GeBr3 (R-3), on the lattice of SiBr3 by HSE06+D3 -> calculated direct band gap 3.918 eV
Sc2PSbO8 (Cmmm) by HSE06 hybrid DFT -> calculated direct band gap 2.883 eV
NiAs-type BaO (P63/mmc) by HSE06 hybrid DFT -> calculated direct band gap 3.868 eV; vs expt.: BaO (NaCl type, Fm-3m): smallest direct gap = 3.98 eV (single crystal, 2 K, direct gap at X point)
P8S9 (R-3m) by EV93 -> calculated direct band gap 0.314 eV
NaAlS2 (R-3m), on the lattice of AgAlS2 by HSE06 hybrid DFT -> calculated direct band gap 2.725 eV, hole effective mass (harmonic mean over directions) 0.732 m0
K3AsP2 (C2/c), +0.8% uniaxial strain along [100] by DD-r2SCANH -> calculated direct band gap 1.550 eV
Al2O3 (Pnma) by HSE06 hybrid DFT -> calculated direct band gap 5.534 eV; vs expt.: Al2O3 (R-3c): band gap = 9.0 eV
CdMgS2 (Cmc21) by HSE06 hybrid DFT -> calculated direct band gap 2.230 eV
chalcopyrite CuGaTe2 (I-42d), +0.5% uniaxial strain along [110] by evGW@r2SCAN -> calculated direct band gap 1.139 eV; vs expt.: unstrained CuGaTe2 (chalcopyrite, I-42d): band gap = 1.24 eV (direct)
Cu2In2Te3S (C2), +2.4% uniaxial strain along [001] by HSEsol -> calculated direct band gap 0.907 eV
Ba3PbW2O6F8 (P1) by HSE06 hybrid DFT -> calculated direct band gap 4.911 eV
Al2SeSCl2 (Pm), -1.2% uniaxial strain along [010] by rev-vdW-DF2 -> calculated direct band gap 3.470 eV
K2LiGaF6 (Fm-3m), at 10 GPa by PBEsol+D3(BJ) -> calculated direct band gap 7.048 eV
MgSiS3 (C2/c) by r2SCAN meta-GGA -> calculated direct band gap 2.571 eV
C6H8Al2O4 (P-1), at 3 GPa by mBEEF -> calculated direct band gap 3.659 eV
Ga2AlN2P (Imm2) by LAK -> calculated direct band gap 0.917 eV
Ba3PbS4 (P4/mmm) by DFT (PBEsol) -> calculated direct band gap 1.496 eV
As2Se3 (C2/m), -2% uniaxial strain along [010] by HSE06+D3 -> calculated direct band gap 1.206 eV, strain-induced change in total energy 2.902 meV per atom, stress along the uniaxial loading direction (positive for tension) -1.961 GPa; vs expt.: unstrained As2Se3 (phase not stated): smallest direct gap = 2.2 eV (single crystal, optical absorption and photoconduction)
C6H4F8N2O6 (P-1), -0.8% biaxial strain in the (100) plane by HSE06+D3 -> calculated direct band gap 6.367 eV, strain-induced change in total energy 0.392 meV per atom, mean in-plane normal stress in the tension-positive convention -0.222 GPa
C2N2S3 (Pnma) by DD-RSH-CAM -> calculated direct band gap 5.135 eV
Cd3STe2 (Imm2) by evGW@r2SCAN -> calculated direct band gap 1.707 eV
AuNCO (Pm) by evGW0@r2SCAN -> calculated direct band gap 1.504 eV, median of the optical transition energies 4.704 eV
Al8N4AsP3 (Cm), +0.75% uniaxial strain along [010] by HSE06 hybrid DFT -> calculated direct band gap 0.781 eV, strain-induced change in total energy 0.504 meV per atom, stress along the uniaxial loading direction (positive for tension) 1.516 GPa
HgMgS2 (R3m) by DFT (PBEsol) -> calculated direct band gap 0.700 eV
zinc-blende CdTe (F-43m), +3% shear strain between [001] and [110] by MS0 -> calculated direct band gap 0.875 eV; vs expt.: unstrained CdTe (F-43m): band gap = 1.45 eV (298 K)
CsAlCl2Br2 (R3m) by r2SCAN meta-GGA -> calculated direct band gap 2.377 eV
Na2PdO3 (C2/m) by HSE06 hybrid DFT -> calculated direct band gap 2.834 eV
Sc2H2FBr3 (P3m1), +6.75% shear strain between [11-20] and [0001] by M06-SX -> calculated direct band gap 4.553 eV
ZrPtS4 (P2/m), +0.5% uniaxial strain along [001] by evGW0@r2SCAN -> calculated direct band gap 1.955 eV
Cs2PbHgCl6 (Fm-3m), -1.2% uniaxial strain along [111] by r2SCAN meta-GGA -> calculated direct band gap 2.507 eV
Bi2SbAsS6Se2 (P1) by TPSSh -> calculated direct band gap 2.221 eV
Li3PSe4 (Pmn21), -2.4% biaxial strain in the (010) plane, other dimensions held by r2SCAN+D3(BJ) -> calculated direct band gap 2.314 eV